Simulation summary

- Li₇Sn₂ (Cmmm), In_Sn defect (next to 14 Li), 1 in every 8 substituted: PBE+rVV10L density of electronic states g(E) within roughly 0.4 eV on either side of the Fermi level 0.211 states/eV per atom
- TaTi₂C₂Si (P-6m2): DFT (LDA) density of electronic states g(E) within roughly 0.4 eV on either side of the Fermi level 0.354 states/eV per atom
- NaTl-type LiGa, Ga_Li[0] defect, 32-site supercell: DFT (LDA) density of electronic states g(E) within roughly 0.4 eV on either side of the Fermi level 0.203 states/eV per atom
- HfSnS₂Se₂, sheet: PW91 (remark: doubtful) density of electronic states g(E) within roughly 0.4 eV on either side of the Fermi level 0.144 states/eV per atom
- Hf2TiVN4 (P2/m), Bi substituting for V, 1 in 4: DFT-PBEsol density of electronic states g(E) within roughly 0.4 eV on either side of the Fermi level 0.374 states/eV per atom, spin polarization near the Fermi level -1.40 %, net spin magnetization integrated over the cell 1.585 μB, maximum site-projected spin moment 1.676 μB
- ZrCuSi₂ (P4/nmm), Va_Si[0] defect (4-fold site), 32-site supercell: DFT-r2SCAN (remark: doubtful) density of electronic states g(E) within roughly 0.4 eV on either side of the Fermi level 0.384 states/eV per atom
- AgBiO3 (R-3): DFT-PBEsol (remark: doubtful) density of electronic states g(E) within roughly 0.4 eV on either side of the Fermi level 0.242 states/eV per atom
- GeSi₄C (P3m1): DFT-PBEsol density of electronic states g(E) within roughly 0.4 eV on either side of the Fermi level 0.135 states/eV per atom
- NbSi₂C₃ (P3m1), C_Si[0] defect (site 1 of 2), 24-site supercell: DFT-r2SCAN density of electronic states g(E) within roughly 0.4 eV on either side of the Fermi level 0.253 states/eV per atom
- AlB2-type hafnium diboride, O_B defect, 1 in every 16 substituted: DFT-PBEsol density of electronic states g(E) within roughly 0.4 eV on either side of the Fermi level 0.166 states/eV per atom
- rock-salt InP (Fm-3m), Pb substituting for In, 1 in 16: DFT-PBEsol (remark: doubtful) density of electronic states g(E) within roughly 0.4 eV on either side of the Fermi level 0.469 states/eV per atom
- Co3NiSi8 (Pm-3m), neutral Ni-on-Si antisite, 24-atom cell: DFT-r2SCAN density of electronic states g(E) within roughly 0.4 eV on either side of the Fermi level 0.371 states/eV per atom
- TiW3Al2C2 (P3m1), Ta substituting for W (site 2 of 3), 1 in 12: DFT-PBEsol density of electronic states g(E) within roughly 0.4 eV on either side of the Fermi level 0.444 states/eV per atom
- ZrMo₂ (I4₁/amd), Ti_Zr defect, (001)-oriented, in-plane biaxial strain of -0.8%, 1 of 8 sites doped: DFT-r2SCAN density of electronic states g(E) within roughly 0.4 eV on either side of the Fermi level 0.586 states/eV per atom
- C40 niobium digermanide: DFT-PBE density of electronic states g(E) within roughly 0.4 eV on either side of the Fermi level 0.369 states/eV per atom, VRH shear modulus G 107.1 GPa, modulus of elasticity (Hill average) 257.2 GPa, c11 269.8 GPa, c12 68.55 GPa, c13 63.42 GPa
- tetragonal Bi₂Pd, Va_Bi[0] defect, 27-site supercell: DFT (LDA) density of electronic states g(E) within roughly 0.4 eV on either side of the Fermi level 0.369 states/eV per atom
- V₂AlO₄ (I4₁/amd), Nb_V defect, 1 in every 8 substituted: DFT-PBE density of electronic states g(E) within roughly 0.4 eV on either side of the Fermi level 0.362 states/eV per atom, spin polarization near the Fermi level -4.32 %, net spin magnetization integrated over the cell 1.059 μB, maximum site-projected spin moment 1.740 μB
- ordered Sn₀.₄Ge₀.₆ (Cm), In_Sn defect (next to 1 Ge and 3 Sn), 25% In substitution: DFT (LDA) density of electronic states g(E) within roughly 0.4 eV on either side of the Fermi level 0.183 states/eV per atom
- Pt₆CoNiSi₈ (Cm): DFT-PBEsol density of electronic states g(E) within roughly 0.4 eV on either side of the Fermi level 0.255 states/eV per atom, mixing enthalpy with respect to Cmc21 Pt₃NiSi₄ and Cmc21 Pt₃CoSi₄ -0.237 meV per atom
- FeCoNi₂B₄ (Pm), Fe_Ni[0] defect (site 2 of 2), 32-site supercell: DFT-PBE (remark: doubtful: the average over energy may be far from the value at the Fermi level itself, and can even change the other way) density of electronic states g(E) within roughly 0.4 eV on either side of the Fermi level 0.391 states/eV per atom
- C15b MgCu₄Sn, Va_Cu[0] defect, 24-site supercell: AM05 density of electronic states g(E) within roughly 0.4 eV on either side of the Fermi level 0.284 states/eV per atom
- WMoCuAl₅ (P4/mmm), Hf_W defect, 1 in every 4 substituted: optB86b-vdW density of electronic states g(E) within roughly 0.4 eV on either side of the Fermi level 0.267 states/eV per atom
- TaC (tantalum(IV) carbide) (P6₃mc), Taᵢ[0] defect, 32-site supercell: DFT (LDA) density of electronic states g(E) within roughly 0.4 eV on either side of the Fermi level 0.403 states/eV per atom
- VMo₃N₄ (P6₃/mmc): WC density of electronic states g(E) within roughly 0.4 eV on either side of the Fermi level 0.483 states/eV per atom
- Hf₂ZrCN (R3m): DFT-PBE density of electronic states g(E) within roughly 0.4 eV on either side of the Fermi level 0.521 states/eV per atom
- HfZr₂AlC₄ (Pmmm), Nb_Zr defect, 12.5% Nb substitution: DFT (LDA) density of electronic states g(E) within roughly 0.4 eV on either side of the Fermi level 0.332 states/eV per atom
- orthorhombic nickel monosilicide (Pnma): DFT-PBE density of electronic states g(E) within roughly 0.4 eV on either side of the Fermi level 0.288 states/eV per atom
- W₃GeSi₅ (Fmm2): DFT-PBEsol density of electronic states g(E) within roughly 0.4 eV on either side of the Fermi level 0.150 states/eV per atom
- LaRu2Al2B (P4/mmm): DFT-PBE density of electronic states g(E) within roughly 0.4 eV on either side of the Fermi level 0.417 states/eV per atom
- face-centered cubic cobalt metal: DFT-r2SCAN density of electronic states g(E) within roughly 0.4 eV on either side of the Fermi level 0.740 states/eV per atom, spin polarization near the Fermi level -65.41 %, maximum site-projected spin moment 1.944 μB [experiment: Co (cubic close-packed (fcc), nanocrystalline, Fm-3m): ordered moment = 1.8 μB (film, 21.6 nm, for Co, 300 K, SQUID magnetometry)]
- TaNbC (P3m1), Va_Nb[0] defect, 27-site supercell: DFT-PBEsol density of electronic states g(E) within roughly 0.4 eV on either side of the Fermi level 0.447 states/eV per atom
- IrCuAl4 (I422), neutral Cu-on-Ir antisite, 24-atom cell: DFT-PBEsol density of electronic states g(E) within roughly 0.4 eV on either side of the Fermi level 0.391 states/eV per atom